Simulation summary

Compound  Symmetry  Case  Theory  Remark  Magnetization M [μB/atom]  observed
Cd2Mn2SeTe3  Cm  +3% biaxial strain in the (001) plane  DFT (PBEsol)  -  1.25  -
B20 MnSi  -  uniaxial strain ∥ [111]: -1.6%  DFT (PBE)  -  0.44  unstrained MnSi (cubic B20, P213): saturation moment per atom 0.2 μB (single crystal, SQUID magnetometry)
Co₂Li₃NiO₆  C2/m  -  DFT-LDA  -  0.08  -
CrO₆SiSn  R3  at the lattice parameters of SnSiMoO₆  rev-vdW-DF2  -  0.22  -
ReSSe  P-6m2  at the lattice parameters of WSSe  PBE+D3(BJ)  -  0.02  -
Cr₂La₈Ni₂O₁₇  C2  -  DFT (r2SCAN)  -  0.34  -
MgNi₃O₁₂V₄  C2/m  -  PBE+U  -  0.10  -
Au₂CdCoZn₄  R-3m  -  DFT (PBEsol)  -  0.09  -
Fe7Ni  C2/m  -1% biaxial strain in the (001) plane  DFT-LDA  -  1.78  -
CaMnO₂  C2/m  -  DFT (r2SCAN)  -  0.00  -
Al₂FeRu  P4/mmm  external pressure of 6 GPa  PW91  doubtful  0.20  -
O₆Pb₂SbV  Amm2  uniaxial strain ∥ [010]: +2%  DFT-LDA  -  0.14  -
BrNNaTi  R3m  -  DFT (PBE)  -  0.25  -
antiperovskite Fe₃NRh  Pm-3m  (001) plane strained biaxially by -0.5%  DFT-LDA  -  1.59  unstrained Fe3NRh (Pm-3m): saturation moment per atom 1.66 μB (powder, saturation magnetisation)
PtTe₄V  P2/m  external pressure of 6 GPa  rev-vdW-DF2  -  0.26  -
As₂NiO₆  P-31m  +2% biaxial (0001) strain at constant perpendicular cell length  PW91  -  0.22  -
Co₄NV₄  Imm2  uniaxial strain ∥ [010]: -2%  DFT (PBEsol)  -  0.14  -
Cr₂Hf₄N₇V  C2/m  -  PW91  -  0.53  -
AgLi₃Ni₃O₈  R-3m  external pressure of 10 GPa  DFT (PBEsol)  -  0.19  -
Co₃RuSi₄  R3  (0001) plane strained biaxially by -1%  DFT-LDA  -  0.06  -
K2Mn2Sn2O7  P-31m  -  DFT (r2SCAN)  -  0.00  -
GeTi₁₀V₃  P6₃/mmc  -  DFT (PBE)  -  0.00  -
Ru2Co3Au3  P4mm  -  MS2  -  1.07  -
Ge₂SbTe₅Ti  P3m1  -3% axial strain along [11-20] at fixed cross-section  rev-vdW-DF2  -  0.10  -